At the DFT-PBE level, Ge2 Hf1 Si2 Ti3 (Pm, no. 6) (-2.4% uniaxial strain along [100]) shows an a-axis lattice constant of 5.022 Å, a b-axis length of 3.754 Å, a lattice parameter c of 6.776 Å, a density ρ of 6.805 g cm⁻³, a ⟨dNN⟩ of 2.542 Å and a shortest Ti nearest-neighbour distance of 2.549 Å.
At the DFT-PBE level, Sn2O3 (tin sesquioxide) (P21/c, no. 14) shows a direction-averaged hole mass mh (harmonic mean) of 1.576 mₑ.
According to SevenNet-l3i5 (machine-learned potential), B2 Co1 Mn1 (I-4m2, no. 119) has an isotropic shear modulus μ (Hill approximation) of 83.48 GPa, a Young's modulus E in the Hill approximation of 224.7 GPa, a single-crystal elastic constant C11 of 351.4 GPa, a single-crystal elastic constant C12 of 215.0 GPa, a single-crystal elastic constant C13 of 183.2 GPa and a single-crystal elastic constant C33 of 328.0 GPa.
According to TPSS, Al4SbAs3 (P-43m) (remark: without LO-TO splitting) has a highest optical phonon frequency at Γ of 383 cm-1.
According to SevenNet-l3i5 (machine-learned potential), F8 Mn3 Ni1 (P2/m, no. 10) (remark: without LO-TO splitting) has a highest optical phonon frequency at Γ of 439 cm-1.
According to DFT-PBE, MgNiZn (Imma) (at 9 GPa) has a near-Fermi-level density of states (DOS, window half-width ≈ 0.2 eV) of 0.415 states/eV per atom.
At the WC level, Al4 C5 Zr2 (R-3m, no. 166) shows a near-Fermi-level density of states (DOS, window half-width ≈ 0.4 eV) of 0.172 states/eV per atom.
Measurements on unstrained BAsO4 (I-4) find a volume of 11.26 Å³/atom (diffraction). At the PET-OMat-S (machine-learned potential) level, cristobalite-type boron arsenate (-1.5% biaxial strain in the (110) plane) shows an average volume per atom of 11.8 Å3/atom.
At the revPBE level, SrYZnTaO6 (F-43m) (remark: doubtful) shows a direction-averaged hole mass mh (harmonic mean) of 0.723 mₑ.
At the DFT-PBE level, Fe2 Ni5 Pt1 (Pmmm, no. 47) (on the lattice of Fe2CoNi5) shows a ⟨dNN⟩ of 2.457 Å and a Pt-site bond length averaged over the 12 nearest neighbours of 2.541 Å.
At the DFT-r2SCAN level, CaCd2Sb2 (P-3m1) shows a single-crystal elastic constant C33 of 72.27 GPa, a single-crystal elastic constant C44 of 16.00 GPa, a ν (Hill average) of 0.289, an isotropic aggregate VP of 3.566 km s⁻¹, a transverse acoustic velocity vT in polycrystalline form of 1.942 km s⁻¹ and an elastic Debye temperature θD of 209.9 K.
According to DFT-PBEsol, Fe1 Ni3 (R-3m, no. 166) (at 3 GPa) has an a-axis lattice constant of 2.446 Å, a lattice parameter c of 24.08 Å, a density ρ of 9.256 g cm⁻³, a ⟨dNN⟩ of 2.446 Å, a shortest Fe nearest-neighbour distance of 2.446 Å and a longest Fe bond length in the first coordination shell of 2.453 Å.
At the DFT (LDA) level, Al2 O6 Pb1 Ti1 (P4/mmm, no. 123) (on the lattice of PbAl2HfO6) (remark: doubtful) shows a direction-averaged hole mass mh (harmonic mean) of 0.397 mₑ.
At the DFT (LDA) level, ordered AlP0.75As0.25 (Amm2, no. 38) (-1.2% biaxial strain in the (001) plane) (remark: without LO-TO splitting) shows a highest optical phonon frequency at Γ of 437 cm-1.
According to DFT-PBE, InGaCuO4 (R3m) (-1.5% uniaxial strain along [11-20]) has a near-Fermi-level density of states (DOS, window half-width ≈ 0.2 eV) of 0.318 states/eV per atom, a spin polarization near EF of -86.90 %, a largest on-site spin moment of 0.617 μ_B, an energy difference ΔE with respect to the unstrained lattice of 0.938 meV/atom and an axial stress under uniaxial loading (tensile positive) of -1.544 GPa.
According to DFT-PBEsol, Ag3 Nb1 S4 (P-43m, no. 215) has a bulk modulus B0 of 30 GPa.
According to DFT-r2SCAN, Sr2ZrSnO6 (I4/m) (+1.5% biaxial strain in the (001) plane) has an average volume per atom of 13.9 Å3/atom.
At the WC level, ReO3-type tungsten(VI) oxide (+1.6% uniaxial strain along [001]) shows an energy difference ΔE with respect to the unstrained lattice of 6.912 meV/atom and an axial stress under uniaxial loading (tensile positive) of 9.688 GPa.
According to PET-MAD-S 1.6+D3(BJ) (machine-learned potential), 3R-molybdenum disulphide (R3m, no. 160) (+0.5% biaxial strain in the (0001) plane) has an energy difference ΔE with respect to the unstrained lattice of 0.866 meV/atom and a mean in-plane stress (negative in compression) of 1.512 GPa.
At the DFT (LDA) level, Be1 Cd2 (Amm2, no. 38) shows a heat of formation of 0.31 eV/atom.
According to DFT-PBEsol, Fe1 Ga2 Se4 (P-42m, no. 111) (remark: not the ground state) has a near-Fermi-level density of states (DOS, window half-width ≈ 0.2 eV) of 0.316 states/eV per atom, a spin polarization near EF of -98.96 % and a largest on-site spin moment of 3.072 μ_B.
At the DFT-PBE level, O7 Sb2 Si1 (P63/m, no. 176) shows an isotropic shear modulus μ (Hill approximation) of 18.10 GPa, a Young's modulus E in the Hill approximation of 48.38 GPa, a single-crystal elastic constant C11 of 74.04 GPa, a single-crystal elastic constant C12 of 53.78 GPa and a single-crystal elastic constant C13 of 19.58 GPa.
At the DFT-r2SCAN level, Al3 Lu1 O6 (R3, no. 146) shows a heat of formation of -3.37 eV/atom.
According to DFT-PBEsol, Co3Pd4Ni3 (Cm) (-0.8% uniaxial strain along [100]) has a near-Fermi-level density of states (DOS, window half-width ≈ 0.2 eV) of 1.180 states/eV per atom, a spin polarization near EF of -75.10 %, a largest on-site spin moment of 1.934 μ_B, an energy difference ΔE with respect to the unstrained lattice of 0.256 meV/atom and an axial stress under uniaxial loading (tensile positive) of -0.900 GPa.
According to LDA (VWN), Si5 Ta1 W3 (Cm, no. 8) has a near-Fermi-level density of states (DOS, window half-width ≈ 0.2 eV) of 0.379 states/eV per atom.
At the SCAN level, FePtNi (P3m1) shows a net spin moment of 1.33 μ_B/atom.
According to PET-MAD-S 1.6 (machine-learned potential), Mo1 N1 W1 (I41md, no. 109) (-1% uniaxial strain along [110]) has an energy difference ΔE with respect to the unstrained lattice of 1.052 meV/atom and an axial stress under uniaxial loading (tensile positive) of -2.962 GPa.
At the DFT-PBE level, Al7 As5 P2 (R3m, no. 160) shows an average volume per atom of 22.7 Å3/atom.
At the SevenNet-l3i5 (machine-learned potential) level, YLuO3 (P3m1) shows a heat of formation of -3.54 eV/atom.
According to PET-OMat-S (machine-learned potential), Mn1 Nb1 Si2 (Pmn21, no. 31) (remark: without LO-TO splitting) has a highest optical phonon frequency at Γ of 431 cm-1.
Experimentally, unstrained GaS (P63/mmc) has a smallest direct gap of 2.83 eV (single crystal, 298 K, E0 reflection peak at zone centre, possibly excitonic, same for both polarizations). According to PBE0, GaS (P-6m2) (+1.5% biaxial strain in the (0001) plane) has a calculated minimum direct energy gap of 2.782 eV.
According to DFT-PBE, ordered CoSi0.25Ge0.75 (Cm, no. 8) has an average volume per atom of 13.2 Å3/atom.